Calculated properties

Crystal	Symmetry	System	Functional	Remark	Result	lab value
Mg2ZrCu4Ge (magnesium zirconium copper germanide)	P4/mmm, No. 123	-	r2SCAN+SOC	-	ΔH_f -0.03 eV per atom	-
MoIr5 intermetallic	P2/m, No. 10	-	WC	-	density of electronic states g(E) within roughly 0.4 eV on either side of the Fermi level 0.708 states/eV per atom	-
Mn2FeZn intermetallic	P4/mmm, No. 123	-	vdW-DF-cx	-	ΔH_f 0.15 eV per atom	-
InCaO2Cl	C2/m, No. 12	-	r²SCAN	without LO-TO splitting	maximum zone-center phonon frequency (no LO-TO splitting) 589 cm-1	-
Mg2HgO3 (magnesium mercury oxide)	C2/c, No. 15	-	r²SCAN	-	calculated electronic band gap 0.26 eV	-
L10 NiPt	P4/mmm	-	LDA	-	density of electronic states g(E) within roughly 0.2 eV on either side of the Fermi level 1.865 states/eV per atom; average band velocity magnitude at E_F 3.027 10⁵ m/s; max. atomic spin moment m_s 0.000 μ_B	Ni0.5Pt0.5 (alloy, Fm-3m): ordered moment 0.28 μB (for Ni, magnetic diffuse neutron scattering)
In2AlGaP2Sb2	Cm	-1.6% biaxial strain in the (010) plane	HSE06	-	calculated electronic band gap 1.26 eV	-
Mn2OSe	I-42d	-	PET-OMat-S (machine-learned potential)	not the ground state	mean atomic volume 19.5 A^3/atom	-
nickel trialuminide	C2/m, No. 12	-	MEAM (force field)	doubtful: it relaxed to a cell whose proportions differ from the given one's by over 8%	mean atomic volume 14.1 A^3/atom	-
TiSTe	P-3m1, No. 164	-	r2SCAN+rVV10	-	mean atomic volume 22.9 A^3/atom	-
Ta4CuNi2 intermetallic	Cmmm, No. 65	-	GGA-PBEsol	-	frequency of the lowest Γ-point optical mode (negative values denote imaginary frequencies) 89.60 cm-1	-
NiAs-type magnesium telluride	-	+3% (11-20) biaxial strain	AM05	-	low-frequency dielectric constant 22.8	unstrained MgTe (β, wurtzite, P63mc): static permittivity 6.1
wurtzite-stannite copper cadmium germanium sulfide	-	-	GGA-PBEsol	-	calculated electronic band gap 0.43 eV	band gap 2.04 eV (powder, external quantum efficiency edge)
Ti2VSi2 (titanium vanadium silicide)	P4/mbm, No. 127	-1% strain applied along the [110] axis	r²SCAN	-	mean lateral strain ε_lat 0.273 %	-
RbAuS2 (rubidium gold sulfide)	P4/mbm, No. 127	-	SevenNet-l3i5 (machine-learned potential)	-	Hill shear modulus 8.40 GPa; modulus of elasticity (Hill average) 22.33 GPa; elastic modulus C11 28.50 GPa; elastic modulus C12 14.60 GPa; elastic modulus C13 11.50 GPa; elastic modulus C33 76.99 GPa	-
RbCaSbI6	P312	-	SG4	doubtful	m_h* (harmonic average over directions) 5.236 m_e	-